- C<sub>4</sub>H<sub>6</sub>Cl<sub>10</sub>Si<sub>4</sub> [P-1, No. 2]: r2SCAN+D3(BJ) (remark: without LO-TO splitting) ω<sub>max</sub>(Γ) 3070 1/cm
- keatite (SiO<sub>2</sub>), uniaxial strain ε = -3% along [110]: non-SCC DFTB (tight binding) strain energy per atom 2.529 meV per atom, tension-positive uniaxial stress -1.777 GPa
- MgVN2 [R-3m], spins alternating (0001) planes: HSE06 (remark: doubtful: it includes the strain energy of another functional's geometry) energy relative to the ferromagnetically initialized configuration 0.62 meV per V atom
- Ag<sub>3</sub>Sn [P6<sub>3</sub>/mmc, No. 194]: r²SCAN (remark: doubtful: two programs disagree under PBEsol) refractive index n (λ = 193 nm) 0.985
- Co13Ir3 [P4/mmm]: PBEsol (remark: doubtful: it relaxed to a cell whose proportions differ from the given one's by over 8%) theoretical bandgap 0.0 eV
- Sc4Co3 [R-3m], on the lattice of Sc4Ir3: PBEsol bulk modulus B<sub>0</sub> 62 GPa
- GeSe [F-43m], at 2 GPa: rev-vdW-DF2 mean atomic volume 30 A^3/atom; vs measured: GeSe (Pnma) at ambient pressure: volume 22.57 Å³/atom (diffraction)
- C<sub>10</sub>H<sub>16</sub>N<sub>2</sub>O<sub>3</sub>S<sub>4</sub> [C2/c, No. 15]: HSE06+D3(BJ) theoretical bandgap 3.9 eV
- C2Cl4N3P [Cmcm], -0.75% biaxial strain in the (010) plane: r2SCAN+D4 mean atomic volume 19 A^3/atom
- GeSnO<sub>2</sub>Cl<sub>2</sub> [P4mm, No. 99]: r2SCAN+rVV10 density ρ 4.983 g cm⁻³, ⟨d<sub>NN</sub>⟩ 2.383 angstrom, a-axis lattice constant 3.597 angstrom, c-axis lattice parameter 7.579 angstrom, average distance from the Cl site to its first coordination shell 3.218 angstrom
- BiAsOS2 [P4/nmm], on the lattice of BiSbOS2: r2SCAN+D3(BJ) ⟨d<sub>NN</sub>⟩ 2.368 angstrom, average distance from the As site to its first coordination shell 2.201 angstrom
- NiTiO<sub>3</sub> [R-3, No. 148], ordered, space group R-3, 62% unlike pairs: PBEsol (remark: not the ground state) theoretical bandgap 0.3 eV
- CaInSn4 [Immm]: PBEsol mean atomic volume 27 A^3/atom
- LaFeO3 [P4/mbm]: LDA net magnetization 0.6 μB per atom; vs measured: LaFeO3 (orthorhombic perovskite, Pnma): saturation moment per atom 0.0088 μB (single crystal, in a saturating field, weak ferromagnetic moment of canted antiferromagnet, bulk)
- C<sub>4</sub>H<sub>12</sub>F<sub>4</sub>O<sub>2</sub>Se<sub>2</sub>Sn<sub>2</sub> [P-1, No. 2], at a pressure of 0.5 GPa: DD-r2SCANH theoretical bandgap 6.2 eV
- Ca<sub>2</sub>CeIr [Cmcm, No. 63]: SevenNet-0 (machine-learned potential) lowest ω<sub>opt</sub>(Γ) (< 0 if imaginary) 41.08 1/cm
- FeCo2Sn [P4/mmm]: PBEsol (remark: doubtful) density ρ 9.428 g cm⁻³
- FeCo4Cu3 [Pmmm]: PET-OMat-S (machine-learned potential) E<sub>form</sub> 0.1 eV per atom
- M-carbon (C) [C2/m]: CHGNet 0.3.0 (machine-learned potential) (remark: without LO-TO splitting) ω<sub>max</sub>(Γ) 1278 1/cm; vs measured: C (diamond, Fd-3m): highest zone-centre phonon 1332 cm⁻¹ (single crystal, T2g, Raman)
- ZnGeAs<sub>2</sub> [R3m, No. 160]: r²SCAN DOS within ~0.2 eV of E<sub>F</sub> 0.129 states/eV per atom
- C<sub>4</sub>H<sub>10</sub>O [P1, No. 1], at a pressure of 6 GPa: HSE06+D3(BJ) mean atomic volume 6 A^3/atom; vs measured: C4H10O (P1) at ambient pressure: volume 7.99 Å³/atom (110 K, diffraction)
- C<sub>44</sub>H<sub>34</sub>N<sub>2</sub>S<sub>6</sub> [P-1, No. 2]: r2SCANh theoretical bandgap 0.4 eV
- ordered Zn₀.₅Cd₀.₅S₀.₂₅Se₀.₂₅Te₀.₅ [#38], -1.6% biaxial strain parallel to (001): Stillinger-Weber (force field) mean atomic volume 27 A^3/atom
- Y<sub>2</sub>PdMn<sub>3</sub>In<sub>4</sub> [P-4m2, No. 115]: PET-OMat-S (machine-learned potential) (remark: doubtful: the cell is unstable against strain in DFT) C11 67.98 GPa, C12 73.79 GPa, C13 63.03 GPa, C33 97.63 GPa, C44 9.50 GPa